LaRhGa4Si2 [No. 123] by HISS → average volume per atom 18 Å^3/atom
B20 CoSi [No. 198], nickel atom occupying a silicon lattice site, 1 out of 16 by DFT (LDA) → total magnetization of the cell 0.004 Bohr magnetons, maximum site-projected spin moment 0.001 Bohr magnetons
LiMnPO4 [No. 63], iron atom occupying a manganese lattice site, 1 out of 4 by DFT-HSE06 (remark: not the ground state) → calculated energy separation between the highest filled and lowest empty states 4.178 eV, total magnetization of the cell 19 Bohr magnetons, maximum site-projected spin moment 4.606 Bohr magnetons
TiMoAl4, (001) slab, thickness ≈ 12 Å, indexed as {001} in the underlying tetragonal cell, Nb substituted for the outermost Ti by MS1 → mean density of states in a window of roughly ±0.2 eV centred on EF 0.646 states/eV per atom
ZrS2, two-dimensional crystal by MS0 → electron affinity χ 5.1 eV
RuNi3Al4 [P4/mmm], Cu substituting for Ni (next to 8 Al and 6 Ni), 1 in 12 by DFT-PBEsol → substitution energy 0.8 eV
AgH3NBr [No. 11], carbon atom occupying a nitrogen lattice site, 1 out of 12 by PET-OMat-S (machine-learned potential) → substitution energy 2.5 eV
MgHf2Ir3 [No. 123], (101)-oriented surface, t_film = 6.0 Å by DFT-HSE06 → vacuum work function 3.7 eV
FeGa [No. 166], magnesium atom occupying a gallium lattice site (site 1 of 3), 1 out of 13 by SevenNet-l3i5 (machine-learned potential) → substitution energy 1.3 eV
LaNiSi2 [No. 166], (11-20)-oriented surface, t_film = 7.8 Å by DFT-HSE06 → vacuum work function 3.6 eV
Sc3Pd2NiSn3 [No. 189], neutral scandium self-interstitial, 27-atom simulation cell by DFT-HSE06 → mean density of states in a window of roughly ±0.4 eV centred on EF 0.331 states/eV per atom
BiCoO3 [Pnma], (100) surface, 10.9 Å film by r2SCAN+rVV10 → calculated band gap 0.5 eV [experiment: bulk BiCoO3 (tetragonal perovskite, P4mm): band gap = 1.7 eV (powder, soft X-ray emission and absorption)]
MgH4O2At2 [C2/m], neutral At vacancy, 36-atom cell by rMGGAC → calculated largest Eg near the Fermi energy 2.340 eV, calculated energy separation between the highest filled and lowest empty states 0.799 eV
half-Heusler TmPtSb by DFT-PBEsol → lattice parameter a 6.522 Å
BaNiSn [P213], (001) surface, 3.4 Å film by DFT-PBEsol → γ_surf 0.8 J/m²
YAgPd6O8 [No. 200], fluorine atom occupying an oxygen lattice site, 1 out of 16 by DFT-r2SCAN → lattice parameter a 5.801 Å, mean dopant-site bond length (CN = 3) 2.140 Å, ΔV_atom/V_atom 1.299 %
Hf2ZrNbN4 [R-3m] by DFT-PBEsol (remark: doubtful) → mean density of states in a window of roughly ±0.4 eV centred on EF 0.351 states/eV per atom
Ta3WMo4 [P4/mmm] by DFT-r2SCAN → lattice parameter a 3.204 Å, lattice parameter c 12.85 Å
Sc2FeSi2 [No. 12] by DFT-r2SCAN → average volume per atom 16 Å^3/atom
Sr3Sc4O9 [No. 146], yttrium atom occupying a strontium lattice site (site 3 of 3), 1 out of 6 by DFT (LDA) → total magnetization of the cell 1 Bohr magnetons, maximum site-projected spin moment 0.192 Bohr magnetons
WSeTe [No. 59], two-dimensional crystal, 1 layer thick by DFT-HSE06 → electron affinity χ 3.5 eV
Mo3W3Si2 [R32] by MS2 → average volume per atom 15 Å^3/atom
MoPd3 [R-3m], (11-20) surface, 6.9 Å film by DFT-HSE06 → calculated band gap 0.0 eV
LiH2N [No. 15], two-dimensional crystal, 2L by GLLB-SC → directionally averaged hole effective mass (harmonic mean) 1.236 m_e
FePt4Ni4 [No. 139], (110)-oriented surface, t_film = 11.1 Å by DFT-HSE06 (remark: doubtful: the cells may be in different spin or electronic states, so their differences needn't come from the stated change) → magnetization M 1.0 Bohr magnetons per atom
β-Y2Si2O7 [C2/m], Sc substituting for Y, 1 in 6 by DFT-r2SCAN → lattice parameter a 6.826 Å, b-axis lattice constant 8.888 Å, lattice parameter c 4.716 Å, mean dopant-site bond length (CN = 6) 2.128 Å, ΔV_atom/V_atom -2.341 %
Ta3Mo8 [No. 12], hafnium atom occupying a tantalum lattice site (site 2 of 2), 1 out of 9 by rev-vdW-DF2 → mean density of states in a window of roughly ±0.4 eV centred on EF 0.508 states/eV per atom
Sc3CoAl5 [Amm2], Ni substituting for Co, 1 in 4 by AM05 → mean density of states in a window of roughly ±0.4 eV centred on EF 0.512 states/eV per atom
NaBeP [No. 194], (11-20)-oriented surface, t_film = 9.2 Å by DFT (LDA) (remark: doubtful: it includes the strain energy of another functional's geometry) → γ_surf 1.1 J/m²
Pt2Ni3B2 [No. 12], neutral boron-site vacancy, 35-atom host supercell, chemical potentials taken from the elemental phases by DFT-HSE06 (remark: doubtful: it includes the strain energy of another functional's geometry) → ΔEf 1.5 eV
TaW5 [No. 12], neutral antisite tantalum on the tungsten sublattice (site 1 of 3), 36-atom simulation cell by DFT-PBEsol → mean density of states in a window of roughly ±0.4 eV centred on EF 0.394 states/eV per atom
hexagonal BaTiO3, chromium atom occupying a titanium lattice site (site 1 of 2), 1 out of 6 by DFT-PBEsol → total magnetization of the cell 2 Bohr magnetons, maximum site-projected spin moment 1.834 Bohr magnetons